First-principles data

Task: estimate the r2SCAN+rVV10 result for tetragonal AgInSe2.
Answer: volume 27.6 Å³/atom
As measured, it has a volume of 27.27 Å³/atom (diffraction).

Task: estimate the r2SCAN+rVV10 result for In6Al6SbAs11 (P2221).
Answer: volume 25.8 Å³/atom

Task: estimate the HSE result for Ca3Sc2Si3O12 (Ia-3d).
Answer: volume 11.5 Å³/atom
Experiment gives it a volume of 11.40 Å³/atom (diffraction).

Q: What does r2SCAN+rVV10 give for anti-K2NiF4-type Ca4Bi2O?
A: The volume is 26.1 Å³/atom.

Task: estimate the r²SCAN result for SrPoO3 (Pnma).
Answer: volume 17.3 Å³/atom

Q: What does r2SCANh give for Mg2ZnAs2 (P42mc)?
A: The volume is 22.6 Å³/atom.

Q: What does r2SCAN+U+rVV10 give for Cs2W2O7 (Cmce)?
A: The volume is 20.1 Å³/atom.

Q: What does HSE give for Ga2ZrSe4 (P63/mmc)?
A: The volume is 28.1 Å³/atom.

Task: estimate the r²SCAN result for RbK2PrV2O8 (C2/c).
Answer: volume 17.6 Å³/atom

Q: What does r2SCAN+rVV10 give for Ca2Ag2Bi2Ge2(OH)2Se7 (P21/m)?
A: The volume is 20.6 Å³/atom.

Q: What does r2SCAN+rVV10 give for PdNb7S16 (Pmma)?
A: The volume is 19.4 Å³/atom.

Q: What does r2SCAN+rVV10 give for ScOF (Pmmn)?
A: The volume is 11.5 Å³/atom.
Experimentally, ScOF (P21/c) has a volume of 11.46 Å³/atom (diffraction).

Q: What does r²SCAN give for SrAg2GeS4 (I-42m)?
A: The volume is 22.6 Å³/atom.

Q: What does r2SCAN+rVV10 give for AcSc11Te12 (C2/m) (non-spin-polarized)?
A: The volume is 26.3 Å³/atom.

Task: estimate the r²SCAN result for KTl3Cr2V2Cl10F2 (P1).
Answer: volume 24.3 Å³/atom

Task: estimate the r²SCAN result for Ti4SiB6 (Cmmm).
Answer: volume 9.5 Å³/atom

Task: estimate the r2SCAN+U result for KFeSi3O8 (P3).
Answer: volume 14.8 Å³/atom

Task: estimate the r²SCAN result for LiAlO2 (I41/amd).
Answer: volume 7.8 Å³/atom
In experiments on LiAlO2 (P41212), the volume is 10.43 Å³/atom (345 K, diffraction).

Q: What does r²SCAN give for ScAg3Hg2 (P4/mmm)?
A: The volume is 19.3 Å³/atom.

Task: estimate the r²SCAN result for Ti6NbV7S26 (P-3).
Answer: volume 18.9 Å³/atom

Task: estimate the r2SCAN+rVV10 result for Ag3NbTe4 (P-43m).
Answer: volume 31.9 Å³/atom

Q: What does r2SCAN+rVV10 give for NaCa4Hg2TlC16 (P-3m1)?
A: The volume is 14.8 Å³/atom.

Q: What does r2SCAN+U give for Mn35Sb2O40 (P-1)?
A: The volume is 11.4 Å³/atom.

Q: What does r²SCAN give for ThMnRh2 (Fm-3m)?
A: The volume is 18.6 Å³/atom.